First-principles data

[MACE-MPA-0 (machine-learned potential)] cubic SnBaO3: volume = 14.6 Å³ per atom [measured: volume 13.87 Å³/atom (diffraction)]
[DFT-PBEsol] monoclinic Cu6SeO5 [Cm, No. 8]: volume = 11.9 Å³ per atom
[PET-OMat-S (machine-learned potential)] Cu3Au-type Pt3Sc: shear modulus (Hill average) = 82.05 GPa, Young's modulus (Hill average) = 215.9 GPa, elastic constant C11 = 268.9 GPa, elastic constant C12 = 158.6 GPa, elastic constant C44 = 107.1 GPa, Poisson's ratio (Hill average) = 0.316
[HSE06@PBE] rhombohedral ordered AgTa0.5Nb0.5O3 [R-3, No. 148], on the lattice of Na2TaNbO6: theoretical band gap = 3.47 eV
[PET-MAD-S 1.6 (machine-learned potential)] rhombohedral Ge9C [R3m, No. 160]: shear modulus (Hill average) = 45.43 GPa, Young's modulus (Hill average) = 113.1 GPa, elastic constant C11 = 134.4 GPa, elastic constant C12 = 47.10 GPa, elastic constant C13 = 34.45 GPa, elastic constant C33 = 165.6 GPa
[SevenNet-0 (machine-learned potential)] hexagonal zirconium nitride (ZrN) [P6_3/mmc, No. 194], +0.5% uniaxial strain along [0001]: energy relative to the unstrained cell = 0.404 meV/atom, uniaxial stress, positive in tension = 2.050 GPa
[r²SCAN+rVV10] cubic ordered Sn0.5Ge0.5 [F-43m, No. 216]: volume = 28.4 Å³ per atom
[DFT-PBEsol] anatase-type SnO2: density = 6.104 g/cm³ [measured: SnO2 (cassiterite, P42/mnm): density 7.02 g/cm³ (specific gravity)]
[PET-OMAD-S (machine-learned potential)] trigonal Cd3S2Se [P3m1, No. 156], -1.5% biaxial strain in the (0001) plane: volume = 25.4 Å³ per atom
[WC+SOC] bcc Ag: density of states within about 0.2 eV of the Fermi level = 0.293 states/eV per atom, mean Fermi velocity = 13.59 10⁵ m/s
[DFT-PBE] 4H-Ge [P6_3/mmc, No. 194], +1.8% shear strain between [1-100] and [11-20]: mean distance to the nearest neighbour = 2.489 Å, shortest distance from Ge to its first shell of neighbours = 2.489 Å, longest distance from Ge to its first shell of neighbours = 2.514 Å
[DFT (LDA)] GeSc2Se2Te2, 2D sheet (remark: doubtful): work function = 5.67 eV
[DFT-PBE] orthorhombic tantalum niobium oxide (TaNbO5) [Pmc2_1, No. 26], -2.25% biaxial strain in the (001) plane, other dimensions held (remark: doubtful: a control may not isolate what it is meant to, or may not be quite as described): mean electron effective mass = 0.74 electron masses
[DFT-PBEsol] tetragonal indium mercury oxide (InHgO) [P4/mmm, No. 123]: density of states within about 0.2 eV of the Fermi level = 0.400 states/eV per atom
[DFT-PBEsol] trigonal TiSiC2 [P3m1, No. 156] (remark: doubtful): hole mass (harmonic mean over directions) = 1.910 m_e
[DFT-PBE] cubic Ru-Co-Ni compound RuCoNi2 [F-43m, No. 216], on the lattice of FeCoNi2: density of states within about 0.2 eV of the Fermi level = 1.438 states/eV per atom, mean Fermi velocity = 1.834 10⁵ m/s, spin polarisation near the Fermi level = 5.16 %, largest spin moment on one atom = 1.687 μB